Computed values

crystal  space group  system  theory  remark  calculated Eg [eV]  lab value
CuAgF₆  P312, #149  -  LAK  -  0.00  -
rutile SnO2  P42/mnm  +1.5% biaxial strain in the (100) plane  HSE06  -  2.74  unstrained SnO2 (P42/mnm): band gap = 3.5 eV (approximate)
ZnNi₄Hf  F-43m, #216  -  PBEsol+DMFT  -  0.00  -
RhCoNaF₆  P312, #149  same cell size and shape as AgCoRhF₆  HSE06  doubtful  3.76  -
C₁₀H₈N₂S₂  P2₁/c, #14  6 GPa  r²SCAN+D3(BJ)  -  2.31  -
Ag₂MgSiTeSe₃  P1, #1  -  HSE06  -  2.05  -
Bi₂CdO₆  P-31m, #162  -  LAK  -  0.22  -
C₇H₄Br₂O  P2₁, #4  same cell size and shape as C₇H₄Cl₂O  HISS  -  3.82  -
C₁₂H₁₆Cl₄N₂O₆Pt  P-1, #2  4 GPa  rVV10  -  1.38  -
Fe2NiB  I-4  +1% uniaxial strain along [001]  BEEF-vdW  -  0.00  -
B3 magnesium selenide  -  (001)-plane biaxial strain: +3%  LDA  -  2.35  unstrained MgSe (zinc blende, F-43m): band gap = 4.05 eV (300 K)
BaMn2F6  P-31m  spins up-up-down  HSE06  -  4.74  -
orthorhombic copper germanate  -  shear strain of +1.5% between the [001] and [100] directions  OFR2  doubtful: the run may have ended in a false, metastable or unconverged electronic or spin state  0.00  unstrained CuGeO3 (Pmma): optical gap = 3.5 eV (roughly, at an unstated temperature, from the absorption edge)
AlCr₃  Pm-3n, #223  -  HSE06  -  0.00  -
SnCo₄U  F-43m, #216  +1.5% [111] uniaxial strain, lateral dimensions fixed  HISS  -  0.00  -
CV₂  P-3m1, #164  (11-20)-plane biaxial strain: +2%  HSE06  -  0.00  unstrained VC0.5 (alloy, orthorhombic, Pbcn): band gap = 0 eV (a metal, no gap)
C₆H₁₄N₄O₄Te₂  P-1, #2  -  RS-DDH  -  3.88  -
MoNbB₂  Amm2, #38  -  PBEsol+DMFT  -  0.00  -
SnPb₃SeTe₂S  Pmm2, #25  (001)-plane biaxial strain: -0.8%  evGW0@r²SCAN  doubtful: the cells may differ in a second way, such as a distortion that only some of them made, so their differences needn't come from the stated change  0.31  -
InLaTeSe  Pm, #6  -  HSE06  -  0.52  -
indium orthoborate  R-3c, #167  same cell size and shape as FeBO₃  PBEsol  -  4.49  unstrained InBO3 (R-3c): band gap = 5.4 eV (powder)
Ga₃InAsSb₃  Amm2, #38  -  MN15  doubtful: the k-mesh, or the interpolation on it, may be too coarse  0.43  -
AgEuTeF  P4/nmm, #129  -  r2SCAN  -  0.23  -
coesite (silicon dioxide)  C2/c, #15  (010) plane strained biaxially by +1.6%, remaining dimensions unchanged  HSE06  -  7.48  unstrained SiO2 (amorphous, fused silica): band gap = 8.9 eV